Simulation summary

## orthorhombic Al3Ru5 in Cmmm
r²SCAN results
magnetic moment: 0.00 μB/atom

## tetragonal MnCdO3 in I4/mcm, on the lattice of CdTiO3
GGA-PBEsol results
magnetic moment: 0.60 μB/atom

## rhombohedral PrLiS2 in R-3m
TM results
magnetic moment: 0.50 μB/atom

## orthorhombic In3AlRh2Cu2Fe4Hf4 in Fmm2
HSE12s results
magnetic moment: 0.34 μB/atom

## tetragonal CuFeAg2P2O8 in P-4, +3% uniaxial strain along [001], other dimensions held
r²SCAN results
magnetic moment: 0.36 μB/atom

## hexagonal TiCr2AlC2 (chromium titanium aluminium carbide) in P63/mmc, at 20 GPa
LDA results
magnetic moment: 0.00 μB/atom

## trigonal Mn6CO2 in P-31m, at 10 GPa
optB88-vdW results
magnetic moment: 1.35 μB/atom

## monoclinic MnGeSe4 in C2/m
r²SCAN+rVV10 results
magnetic moment: 0.47 μB/atom

## tetragonal ZnIr3Mn2 in P4/mmm
vdW-DF-cx results
remark: not the ground state
magnetic moment: 0.23 μB/atom

## monoclinic WVTiTaS8 in P2/m
SOGGA11 results
magnetic moment: 0.09 μB/atom

## UMn2Ge2 in I4/mmm
HSE results
magnetic moment: 2.19 μB/atom
experiment: net moment 1.2 μB/atom (roughly, at a low temperature, by pulsed-field magnetisation, on a single crystal)

## orthorhombic Al6Mn5 in Immm
LDA results
magnetic moment: 1.17 μB/atom

## cubic CoTi in Pm-3m
WC results
remark: doubtful: the cell isn't fully relaxed
magnetic moment: 0.00 μB/atom

## orthorhombic neodymium gallium oxide, +3% biaxial strain in the (001) plane
GGA-PBEsol results
magnetic moment: 0.60 μB/atom

## cubic Co4ReTi in F-43m, on the lattice of TiMnCo4
GGA-PBEsol results
magnetic moment: 0.39 μB/atom

## cubic RuPu in Pm-3m, +1.6% uniaxial strain along [110]
LDA results
remark: doubtful
magnetic moment: 2.12 μB/atom